orthorhombic ZrGeTe4 [No. 36], at p = 1.5 GPa by r2SCAN+rVV10 -> volume 28.6 Å³ per atom; vs measured: ZrGeTe4 (Cmc21) at ambient pressure: volume = 29.04 Å³/atom (150 K, diffraction)
tetragonal Ni5AuPt4 [No. 123] by PBEsol -> lowest optical phonon at the zone centre (negative if imaginary) 46.87 cm⁻¹
monoclinic Al7P6Sb [No. 8], [010] axis strained uniaxially by +0.75% by GFN1-xTB (tight binding) -> volume 21.9 Å³ per atom
L12 Cu3Au by rev-vdW-DF2 -> volume 13.2 Å³ per atom; vs measured: volume = 13.08 Å³/atom (diffraction)